At the DFT-r2SCAN level, MgSn2O5 (space group Cc) (temperature: 300) shows a lattice thermal conductivity in its best direction at 300 K by the Boltzmann equation in r2SCAN of 10.59 W/(m K), a mean lattice thermal conductivity with one isotope of each element at 300 K by the Boltzmann equation in r2SCAN of 9.70 W/(m K), a share of the heat-carrying phonons' scattering that is by four-phonon collisions at 300 K by the Boltzmann equation in r2SCAN of 5.5 %, a free path beyond which half of the heat is carried at 300 K by the Boltzmann equation in r2SCAN of 64.2 nm, a lattice thermal conductivity along a at 300 K by the Boltzmann equation in r2SCAN of 8.71 W/(m K) and a lattice thermal conductivity along b at 300 K by the Boltzmann equation in r2SCAN of 9.51 W/(m K).
According to DFT-r2SCAN, Ba2CuScO4 (space group P4/mmm) has a density of 5.47 g/cm³, an energy above competing phases of -41 meV/atom and a cohesive energy of 5.72 eV/atom.
When GaSe (P-6m2) is measured, the thermal conductivity is 2 W/(m K) (single crystal, along c, 300 K, read from curves of Guseinov & Rasulov 1966). At the Boltzmann equation in r2SCAN+rVV10 level, β-GaSe (space group P6_3/mmc) shows a share of the lattice thermal conductivity that is tunnelling between modes at 300 K by the Boltzmann equation in r2SCAN of 0.21 %, a ratio of the best direction's lattice thermal conductivity to the worst's at 300 K by the Boltzmann equation in r2SCAN of 15.09, a lattice thermal conductivity in its worst direction at 300 K by the Boltzmann equation in r2SCAN of 1.76 W/(m K), a mean width of the phonons, as a share of their frequency, at 300 K by the Boltzmann equation in r2SCAN of 0.71 % and a mean lattice thermal conductivity at 300 K by the Boltzmann equation in r2SCAN of 18.29 W/(m K).
At the DFT-r2SCAN level, BaCu2Ga (space group P6_3/mmc) shows a magnetic moment of 0.00 μB/atom.
According to HSE06 with spin-orbit coupling where it matters, at 300 K, In4AsP3 (space group I-42m) has a density-of-states mass of the holes in HSE06 of 0.77 mₑ.
At the DFT-HSE06 level, SrPtO3 (space group Cmcm) (temperature: 300) shows a lattice thermal conductivity along c at 300 K by the Boltzmann equation in HSE06 of 23.20 W/(m K) and a rise in the lattice thermal conductivity in HSE06 at 300 K with one isotope of each element of 1.26 %.
At the r2SCAN+rVV10 level, SrYScO4 (space group Pnma) shows a change of the mean refractive index with pressure of 1.92 10⁻³ per GPa, a largest stress-optic coefficient of 1.64 per TPa, a largest acousto-optic figure of merit for longitudinal sound of 0.61 10⁻¹⁵ s³/kg and a largest Brillouin figure n⁷p²/ρv of 26.3 10⁻⁹ m² s/kg.
According to DFT-r2SCAN, Co2MnAl (space group Fm-3m) has a width of the hyperbolic range of photon energy of 0.00 eV, a chroma C* of 8, a lightness L* of 74, a redness a* of 0.00, a yellowness b* of -8 and a least plasma energy over polarisations of 2.32 eV.
At the DFT-r2SCAN level, PtAg3 (space group Pmmm) shows a bulk modulus of 136 GPa.
At the DFT-r2SCAN level, CuIn3Sb2Te2 (space group P-4m2) (remark: without scattering by electrons) shows a lattice thermal conductivity along a at 300 K by the Boltzmann equation in r2SCAN of 7.43 W/(m K), a lattice thermal conductivity along b at 300 K by the Boltzmann equation in r2SCAN of 7.43 W/(m K), a lattice thermal conductivity along c at 300 K by the Boltzmann equation in r2SCAN of 5.64 W/(m K), a mean lattice thermal conductivity with one isotope of each element at 300 K by the Boltzmann equation in r2SCAN of 6.88 W/(m K) and a lattice thermal conductivity in its best direction at 300 K by the Boltzmann equation in r2SCAN of 7.43 W/(m K).
According to DFT-r2SCAN, trirutile CoSb2O6 has a shear modulus of 98 GPa and a Young's modulus of 252 GPa.
At the phonons at Γ and the response to a field (r2SCAN) level, Ba5OS4 (space group R-3m) (temperature: 900, bands: hse06, carriers: electrons, doping: 19) shows a static permittivity, as AMSET was given it of 42.6 and a polar phonon's effective energy of 29 meV.
At the r2SCAN+U level, Mg4VO5 (space group I4/m) shows a density of 3.99 g/cm³ and an energy above competing phases of 12 meV/atom.
At the a fit to the RPA's screening (on r2SCAN's bands) level, MgCdTeS (space group R3m) shows an inverse range of the screening of 1.15 Å⁻¹.
According to r2SCANh, Zn2Al2S5 (space group P2_1) has a magnetic moment of 0.00 μB/atom.
According to vdW-DF-cx, Li4Pd3 (space group I4/mmm) has a formation energy of -0.32 eV/atom.
According to DFT-PBEsol, HfBe2 (space group P6/mmm) has a magnetic moment of 0.00 μB/atom.
At the DFT-r2SCAN level, Mg13Ir3 (space group R-3c) shows a density of 4.77 g/cm³, an energy above competing phases of 20 meV/atom, a cohesive energy of 2.99 eV/atom and a states at Fermi level of 0.52 per eV per atom.
At the r2SCAN+rVV10 level, TaNi2Te2 (space group Pnma) shows a magnetic moment of 0.00 μB/atom.
According to r2SCAN+rVV10, MgBeTe2 (space group I-42d) has a density of 4.37 g/cm³, an energy above competing phases of 38 meV/atom and a cohesive energy of 3.38 eV/atom.
At the DFT-r2SCAN level, the HfNbAs (001) surface (space group Pnma) shows a surface energy of 1.88 J/m2.
According to r2SCAN+rVV10, the Ca2ScO3 (112) surface (space group Immm) has a work function of 3.19 eV.
At the DFT-r2SCAN level, the Cs8NaAu6 (11-23) surface (space group R-3) shows a surface energy of 0.18 J/m2.
At the derived from AMSET without the carriers' screening of phonons (r2SCAN's bands fitted to HSE06's, with spin-orbit coupling), and from the phonons' Boltzmann equation (r2SCAN) level, In6TeO12 (space group R-3) shows a peak figure of merit with electrons at 900 K for the lattice scaled from 300 K of 0.1187.